Q: What does r2SCAN meta-GGA give for HgPt2S3 [P-3m1]?
A: The phonon MFP at 50% of cumulative κL at room temperature from the Boltzmann transport equation with r2SCAN is 35.1 nm, the four-phonon scattering rate of heat-carrying phonons normalized to their total rate at room temperature (Boltzmann equation, r2SCAN functional) is 7.7 % and the relative increase in r²SCAN κ_lat at room temperature on removing phonon-isotope scattering is 0.9 %.

Q: What does r2SCAN+rVV10 give for AgLi3Ge [Cmcm]?
A: The current spin polarization P (majority minus minority) is 0.00 %, the rms Fermi velocity is 6.88 10⁵ m/s, the lowest Drude plasma frequency in any crystal direction is 3.57 eV, the ρλ figure of merit is 15.1 10⁻¹⁶ Ω m², the best-axis ρλ product is 10.8 10⁻¹⁶ Ω m² and the resistivity–mean free path product along the least favorable axis is 25.0 10⁻¹⁶ Ω m².

Q: What does r2SCAN meta-GGA give for a (1 0 1)-oriented CoFe8 surface [I4/mmm]?
A: The E_vac − EF is 3.99 eV.

Task: estimate the r2SCAN+DMFT at 600 K with no U on the anions, paramagnetic, at long wavelengths result for Ni3O5H4 [P-3m1].
Answer: DMFT refractive index n in the long-wavelength limit 1.77

Q: What does isotropic Eliashberg theory in r2SCAN give for ScCu2 [I4/mmm]?
A: The superconducting critical temperature Tc (isotropic Migdal–Eliashberg, r2SCAN, with any spin–orbit coupling correction) is 0.0 K.

Task: estimate the r2SCAN meta-GGA result for NaCl-type barium polonide.
Answer: r2SCAN-BTE phonon thermal conductivity at room temperature, maximised over all directions 5.60 W/mK

Q: What does Boltzmann equation in r2SCAN give for GaY3O6 [Cmc2_1] (temperature: 300, grain: 1)?
A: The average κL at room temperature (BTE, r2SCAN) is 5.70 W/mK, the lattice contribution to the thermal conductivity along the least conducting axis at room temperature, calculated by solving the BTE with the r²SCAN functional is 4.36 W/mK, the κL,max/κL,min at room temperature (r2SCAN, BTE) is 1.65, the r2SCAN BTE mode-averaged phonon linewidth normalized by frequency at room temperature is 1.81 %, the proportion of κL due to wave-like phonon tunnelling at room temperature (Boltzmann equation, r2SCAN) is 7.78 % and the orientationally averaged lattice thermal conductivity κ_lat for 1 nm grains at room temperature from the Boltzmann transport equation with r2SCAN is 1.00 W/mK.

Q: What does optB86b-vdW give for Si2Se [Cmcm]?
A: The cell volume per atom is 22.9 Å³/atom.

Q: What does r2SCAN meta-GGA give for gadolinium scandate (GdScO3) [Pnma] (remark: with a line 84% as strong at 373 cm⁻¹)?
A: The frequency ω of the phonon with the highest infrared intensity is 337 cm^-1.

Q: What does r2SCAN meta-GGA give for MnPt [P4/mmm]?
A: The calculated energy band gap is 0.00 eV.
As measured, MnPt (P4/mmm) has a band gap of 0 eV (metallic, no gap).

Task: estimate the r2SCAN meta-GGA result for In2Ca5Sb6 [Pbam] (temperature: 600, carriers: electrons, doping: 19).
Answer: second-best-axis μn at 600 K computed with AMSET 44 cm2/V·s, relative contribution of polar optical phonons to electron scattering in the pure crystal at 600 K 90 %, 1/τ_POP (electrons, pure crystal, 600 K) 92.6 per ps, electron mobility at n = 10¹⁹ cm⁻³ and 600 K (AMSET) 30 cm2/V·s, electrical conductivity σ calculated with AMSET for 10¹⁹ cm⁻³ electron doping at 600 K 55 S/cm and AMSET power factor at 600 K and optimal electron doping along the most favourable axis 15.8 μW/(cm K²)

Task: estimate the Boltzmann equation in r2SCAN result for scheelite hafnium germanate.
Answer: proportion of κL due to wave-like phonon tunnelling at room temperature (Boltzmann equation, r2SCAN) 3.00 %, κL,max/κL,min at room temperature (r2SCAN, BTE) 1.42, lattice contribution to the thermal conductivity along the least conducting axis at room temperature, calculated by solving the BTE with the r²SCAN functional 9.72 W/mK, mean relative phonon linewidth at room temperature (r2SCAN) 1.1 % and average lattice thermal conductivity at room temperature (r2SCAN) 12.46 W/mK

Q: What does HSE06 hybrid DFT give for lanthanum orthoantimonate (LaSbO4) [Pbcn]?
A: The cell volume per atom is 15.0 Å³/atom.

Q: What does G0W0@r2SCAN, before the exciton give for strontium gallium tantalate (Sr2GaTaO6) [I4/m]?
A: The calculated G0W0 band gap without excitonic effects is 6.34 eV.

Q: What does r2SCAN meta-GGA give for the (10-1) surface of pseudowollastonite-type SrGeO3 [C2/c]?
A: The VBM depth below vacuum is 6.63 eV.

Task: estimate the r2SCAN+rVV10 result for La5RhGa2 [Pbam].
Answer: cell volume per atom 29.0 Å³/atom